{"formula": "WMoSi2C4", "sg": "P3m1", "xc": "DFT (r2SCAN)", "lowest zone-centre optic mode frequency (negative when imaginary) [cm-1]": 81.30}
{"formula": "ZnScGaSe3Te", "sg": "P1", "case": "on the lattice of ZnAlGaSe3Te", "xc": "DFT (r2SCAN)", "εs": 10.1}
{"formula": "Ca3SnSe4", "sg": "P4/mmm", "case": "-0.8% (001) biaxial strain", "xc": "DFT (r2SCAN)", "volume per atom [Å³/atom]": 26.2}
{"formula": "Cs3RbNa2P2", "sg": "P3m1", "xc": "SG4", "theoretical minimum direct energy gap [eV]": 0.447}
{"formula": "Cu3Zn2Al", "sg": "Cmmm", "case": "constrained to the Au3Zn2Al lattice", "xc": "DFT (LDA)", "electronic DOS in a window of about ±0.2 eV centered on the Fermi energy [states/eV per atom]": 0.242}
{"formula": "Ba2Pt", "sg": "R-3m", "xc": "DFT-PBEsol", "electronic DOS in a window of about ±0.4 eV centered on the Fermi energy [states/eV per atom]": 0.608}
{"formula": "MoSSe", "sg": "Cm", "case": "+0.75% (100) biaxial strain", "xc": "rVV10", "remark": "without LO-TO splitting", "ω_max(Γ) [cm-1]": 407, "observed": "MoSSe (P3m1): highest zone-centre phonon 442 cm⁻¹ (film, 1 layer, 10 K, Raman)"}
{"formula": "Ti2Ge", "sg": "P63/mmc", "xc": "DFT (LDA)", "ΔHf [eV per atom]": -0.66}
{"formula": "NaZnAsO4", "sg": "I-4", "case": "-2% uniaxial strain along [100]", "xc": "DFT-PBEsol", "theoretical minimum direct energy gap [eV]": 3.262}
{"formula": "Ti2CuC", "sg": "P63/mmc", "xc": "DFT-PBEsol", "lowest zone-centre optic mode frequency (negative when imaginary) [cm-1]": 27.24}
{"formula": "CaMgTl2Br6", "sg": "R-3", "xc": "DFT (r2SCAN)", "effective mass of electrons [m_0]": 0.60}
{"formula": "Y3CoAl3Si2", "sg": "P-62m", "xc": "DFT (LDA)", "volume per atom [Å³/atom]": 17.8}
{"formula": "Ru3Sb2", "sg": "P-3m1", "xc": "MACE-MPA-0 (machine-learned potential)", "remark": "without LO-TO splitting", "ω_max(Γ) [cm-1]": 230}
{"formula": "SnSi2Ge3", "sg": "I-4m2", "case": "-1% axial strain in the [001] direction", "xc": "GFN1-xTB (tight binding)", "volume per atom [Å³/atom]": 24.5}
{"formula": "Sr2Mg3O5", "sg": "Immm", "xc": "HISS", "volume per atom [Å³/atom]": 12.7}
{"formula": "InS", "sg": "R-3m", "xc": "r2SCAN+D4", "volume per atom [Å³/atom]": 26.7, "observed": "InS (Pnnm): volume 23.29 Å³/atom (diffraction)"}